DFT results

Crystal, Symmetry, Method, Shear modulus μ [GPa], Young's modulus [GPa], measured
Sr5Tl3, No. 140, r2SCAN meta-GGA, 11, 29, -
Y10Ga3Te3, P-62m, r2SCAN+rVV10, 42, 104, -
Bi3O2S3, No. 12, r2SCAN meta-GGA, 24, 64, -
Ag2CuTaTe4, No. 111, r2SCAN+rVV10, 14, 36, -
CuGaSnSe4, No. 82, r2SCAN meta-GGA, 23, 58, -
DyMgPd, No. 189, r2SCAN meta-GGA, 18, 49, -
Y5Ir2O12, No. 12, r2SCAN meta-GGA, 70, 183, -
PdP4, No. 14, r2SCAN meta-GGA, 38, 100, -
MgCd2ZnTe4, No. 82, r2SCAN+rVV10, 16, 42, -
HfFeAl, No. 63, r2SCAN meta-GGA, 91, 221, -
MgHgZn2Se4, No. 82, r2SCAN meta-GGA, 21, 57, -
Mg2RhGe, No. 194, r2SCAN meta-GGA, 57, 143, -
Sc4O, No. 64, DFT (PBEsol), 39, 100, -
delta′-NbN, P63/mmc, r2SCAN meta-GGA, 213, 527, "NbN (hexagonal epsilon, P63/mmc): shear modulus 201 GPa (ceramic, 300 K, ultrasonic measurements); NbN (hexagonal): Young's modulus 480 GPa"
In3GaO6, No. 148, r2SCAN meta-GGA, 71, 189, -
YNi3Si2, No. 12, r2SCAN meta-GGA, 83, 212, -
cubic EuF2, -, r2SCAN meta-GGA, 33, 87, "shear modulus 30.79 GPa (fluorite, single crystal, 300 K, Hill average of single-crystal constants, ultrasonic pulse)"
MgSnAsP, No. 24, r2SCAN+rVV10, 27, 70, -
ZrNb2H6, No. 71, r2SCAN meta-GGA, 64, 171, -
Li6Sr5, No. 65, r2SCAN meta-GGA, 6, 15, -
BaRhSn, P21/c, r2SCAN meta-GGA, 15, 39, -
CsNdNb2O7, No. 26, r2SCAN meta-GGA, 41, 103, -
Pt3Cd2, No. 139, r2SCAN meta-GGA, 56, 152, -
LuPd3, Pm-3m, r2SCAN meta-GGA, 56, 149, -